Calculated properties

LDA gives a (001) slab of fcc La (Fm-3m) (15.4-Å-thick slab) a work function of 2.97 eV. In experiments on La (P63/mmc), the work function is 3.5 eV (photoelectric measurement).
RPBE gives a sheet of 3R-NbS2 (R3m) (N = 5 layers) a work function of 6.01 eV.
r2SCAN gives a (010) slab of Ni2GeSi (Pmc21) (11.2-Å-thick slab) a work function of 4.42 eV.
PBE gives a (111) slab of Fe (Fm-3m) (11.8-Å-thick slab) (remark: doubtful) a work function of 5.13 eV. In the lab, Fe (bcc, Im-3m) shows a work function of 4.81 eV (single crystal, (111) face, photoemission).
r2SCAN gives a (100) slab of PdNiSi2 (Pmn21) (11.9-Å-thick slab) a work function of 4.73 eV.
LDA predicts that a (10-10) slab of NiZnSn2 (P-3m1) (7.3-Å-thick slab) has a work function of 4.46 eV.
PBE predicts that a (100) slab of AgIn (C2/m) (9.6-Å-thick slab) has a work function of 4.05 eV.
r2SCAN gives the (100) surface of HfTiGe2Si2 (C2) (8.8 Å film) a work function of 4.11 eV.
rev-vdW-DF2 predicts that a sheet of MnPS3 (C2/m) (N = 2 layers) (remark: not the ground state) has a work function of 5.42 eV. Experiment gives MnPS3 (layered MPS3 structure, C2/m) a work function of 5.45 eV (few layers, 13 layers, (001) face, ARPES secondary electron cutoff).
PBEsol+SOC gives a (0001) slab of rhombohedral Bi (R-3m) (7.8-Å-thick slab) a work function of 3.96 eV. Experiment gives Bi (rhombohedral, R-3m) a work function of 4.34 eV.
LDA gives a sheet of Sn2CuO3 (P4/nmm) (1 ML) a work function of 4.33 eV.
RPBE gives a (110) slab of Li3In (Fm-3m) (9.4-Å-thick slab) a work function of 3.51 eV.
PBEsol predicts that the (11-20) surface of PtAu (R-3m) (5.6 Å film) has a work function of 5.36 eV.
PBE predicts that a (110) slab of rock-salt HfN (12.7-Å-thick slab) has a work function of 3.72 eV. Experimentally, HfN (Fm-3m) has a work function of 3.7 eV.
PBEsol gives a (010) slab of HfMoSi (Pnma) (5.2-Å-thick slab) a work function of 4.09 eV.
r2SCAN gives a (100) slab of TiW (Cmmm) (6.3-Å-thick slab) a work function of 3.79 eV.
PBE gives a (10-10) film of TaMo3N4 (approx. thickness 7 Å, As instead of the outermost N) a work function of 5.02 eV.
PBEsol predicts that a sheet of H2FeO2 (remark: doubtful: two programs disagree under PBEsol) has a work function of 1.57 eV.
r2SCAN gives a (100) slab of Li4Mg (C2/m) (20.5-Å-thick slab) a work function of 3.07 eV.
PBEsol predicts that a (100) slab of OsS2 (Pnnm) (13.5-Å-thick slab) has a work function of 4.95 eV.
LDA+U gives a sheet of CuSnO2 (P4mm) (N = 4 layers) (remark: doubtful) a work function of 5.48 eV.
PBE gives a (111) slab of δ-TiH2 (Fm-3m) (23.0-Å-thick slab) a work function of 4.14 eV.
PBE predicts that a (010) slab of TaGeSi (Fdd2) (10.9-Å-thick slab) has a work function of 4.53 eV.
PBE gives a (100) slab of Hf2Ag (I4/mmm) (6.4-Å-thick slab) a work function of 3.54 eV.
PBE+D3 predicts that a (100) slab of PbMgO2 (P4/nmm) (4.8-Å-thick slab) has a work function of 4.25 eV.
LDA predicts that the (001) surface of AlCu (C2/m) (13.0 Å film) has a work function of 4.71 eV.
PBEsol gives a (010) slab of Au3Ag (C2/m) (8.6-Å-thick slab) a work function of 4.89 eV.
LDA predicts that a (111) slab of L12 Pd3Fe (11.2-Å-thick slab) has a work function of 5.36 eV.
PBE predicts that a (110) film of CuZn (approx. thickness 8 Å, Ni instead of the outermost Cu) has a work function of 4.66 eV.
PBEsol gives the (100) surface of HfTi (C2) (6.6 Å film) a work function of 3.75 eV.
MS2 predicts that a (100) slab of Hf3Ge2 (P4/mbm) (3.6-Å-thick slab) has a work function of 3.98 eV.
PBEsol predicts that a (010) film of TiPtSi2 (about 9 Å thick (on the ordered crystal's own axes)) has a work function of 4.83 eV.